Simulation summary

crystal  symmetry  case  experiment  functional  remark  result
strontium aluminum niobate (Sr$_2$AlNbO$_6$)  #87  -  -  DFT-r2SCAN  doubtful  formation energy from the elements -3.35 eV atom⁻¹
Ba$_5$Bi$_2$OS  #123  -  -  DFT-r2SCAN  -  m$_h$* (harmonic average over directions) 0.239 m_0
ZnLaLuSiO6  R3  -  -  DFT-r2SCAN  -  formation energy from the elements -3.07 eV atom⁻¹
TaTiSi (tantalum titanium silicide)  #139  -  -  DFT-PBEsol  doubtful: it relaxed to a cell whose proportions differ from the given one's by over 8%  DOS within ~0.4 eV of E$_F$ 0.609 states/eV per atom
TaNbInC  P-6m2  -  -  r²SCAN+SOC  -  formation energy from the elements -0.53 eV atom⁻¹
Zr-Ni-In-Ga compound Zr$_6$NiInGa  #174  -  -  OFR2  -  volume per atom 20.3 Å3/atom
ordered Sr$_{0.75}$Ca$_{1.25}$NF  #8  -  -  DFT-PBEsol  -  average ε$_∞$ 4.543; polarization-averaged long-wavelength refractive index 2.131
strontium oxide (SrO)  #194  -  SrO (Fm-3m): smallest direct gap 5.79 eV (at X, at an unstated temperature, by optical measurements, on a single crystal)  WC  -  calculated lowest direct band-gap energy E$_{dir}$ 3.169 eV
BrClH$_2$O$_2$Sr$_2$  #156  -  -  DSH  -  calculated lowest direct band-gap energy E$_{dir}$ 7.641 eV
Ti-In compound Ti$_3$In  #139  +2% [001] uniaxial strain  -  DFT-PBEsol  without LO-TO splitting  highest optical phonon frequency at Γ 267 cm⁻¹
vanadium monoboride (VB)  #62  -  -  DFT-PBEsol  -  lowest optical phonon frequency at Γ (imaginary shown as negative) 274.7 cm⁻¹
LuO$_4$Sb  #88  -  -  r²SCAN+D3(BJ)  -  static dielectric constant ε$_0$ 34.5